Calculated properties

Hf$_{6}$CoBi$_{2}$ (P-62m)
functional: PBE
V/N: 21.5 Å3/atom

ordered Zr$_{0.5}$Ti$_{0.5}$O$_{2}$ (P2$_{1}$/m)
functional: PET-OMat-S (machine-learned potential)
V/N: 19.1 Å3/atom

ordered Hg$_{0.5}$Zn$_{0.5}$SO$_{4}$ (Pm)
functional: PW91
V/N: 12.2 Å3/atom

NbWMo$_{2}$S$_{8}$ (Pmm2)
functional: rev-vdW-DF2
V/N: 18.4 Å3/atom

ordered Sn$_{0.5}$Ge$_{0.5}$O$_{2}$ (Pmmm)
functional: SevenNet-0 (machine-learned potential)
V/N: 11.2 Å3/atom

m-ZrO$_{2}$
functional: rigid-ion Morse (force field)
V/N: 11.8 Å3/atom
experiment: volume 11.72 Å³/atom (diffraction)

columbite TiO$_{2}$
functional: MACE-MPA-0 (machine-learned potential)
V/N: 10.6 Å3/atom
experiment: TiO2 (P42/mnm): volume 10.41 Å³/atom (diffraction)

ordered TaW$_{0.5}$Mo$_{0.5}$ (Immm)
functional: PBEsol
V/N: 16.4 Å3/atom

ordered Si$_{0.25}$Ge$_{0.75}$SSe (P1)
functional: LDA
V/N: 23.5 Å3/atom

Y$_{2}$Pd$_{2}$Pb (P4/mbm)
functional: r2SCAN
V/N: 22.5 Å3/atom
experiment: volume 21.95 Å³/atom (diffraction)

Co2CSe (Pmn21)
functional: PBE
V/N: 12.0 Å3/atom

LiBi$_{2}$ (Cmcm)
functional: MACE-MPA-0 (machine-learned potential)
V/N: 28.1 Å3/atom

ordered WSe$_{1.5}$S$_{0.5}$ (Cm)
functional: GFN1-xTB (tight binding)
V/N: 18.2 Å3/atom

MgGeO$_{3}$ (C2/m)
functional: rigid-ion Morse (force field)
V/N: 10.7 Å3/atom
experiment: MgGeO3 (C2/c): volume 10.88 Å³/atom (293 K, diffraction)

Ga$_{3}$PAs$_{2}$ (P3m1)
functional: SevenNet-l3i5 (machine-learned potential)
V/N: 22.7 Å3/atom

ordered SrZr$_{0.5}$Ti$_{0.5}$O$_{3}$ (P4/mmm)
functional: MACE-MPA-0 (machine-learned potential)
V/N: 13.5 Å3/atom

TiGeSi (Fdd2)
functional: MACE-MPA-0 (machine-learned potential)
V/N: 15.0 Å3/atom

Ga3AsN2 (Cmc21)
functional: PET-OMat-S (machine-learned potential)
V/N: 14.9 Å3/atom

LiCa$_{4}$GaAs$_{4}$ (Cm)
functional: MACE-MPA-0+D3(BJ) (machine-learned potential)
V/N: 23.2 Å3/atom

EuGeN$_{2}$ (P3m1)
functional: PET-OMat-S (machine-learned potential)
V/N: 16.3 Å3/atom

BaSrH$_{3}$NO$_{6}$ (P-6)
functional: PBE+D3(BJ)
V/N: 12.3 Å3/atom

B2 ScAl
functional: PBE
V/N: 19.3 Å3/atom

NaInH$_{2}$O$_{2}$ (C2)
functional: MACE-MPA-0 (machine-learned potential)
V/N: 13.3 Å3/atom

Ti2NbSnS8 (P-1)
functional: PBE+D3(BJ)
V/N: 19.6 Å3/atom

BiTaO4 (Pmn21)
functional: SevenNet-0 (machine-learned potential)
V/N: 14.7 Å3/atom
experiment: BiTaO4 (Pnna): volume 13.72 Å³/atom (diffraction)

ordered PdTe$_{0.5}$Se$_{0.5}$S (P2$_{1}$)
functional: PBEsol
V/N: 20.6 Å3/atom

ordered Rb$_{0.5}$K$_{0.5}$Al$_{0.75}$Ga$_{0.25}$H$_{4}$ (C2/m)
functional: PBEsol
V/N: 11.8 Å3/atom

W$_{2}$MoSi$_{5}$Ge (P1)
functional: PBE
V/N: 13.9 Å3/atom

Hf2ZrC3 (P-3m1)
functional: PBE
V/N: 12.8 Å3/atom

Li$_{2}$Ag$_{4}$ZnGa (P4/mmm)
functional: SevenNet-0 (machine-learned potential)
V/N: 16.1 Å3/atom

ordered BaI$_{1.25}$Cl$_{0.75}$ (Pm)
functional: LDA
V/N: 34.7 Å3/atom

ordered Ba$_{0.5}$Sr$_{1.5}$OI$_{2}$ (Cm)
functional: MACE-MPA-0 (machine-learned potential)
V/N: 34.0 Å3/atom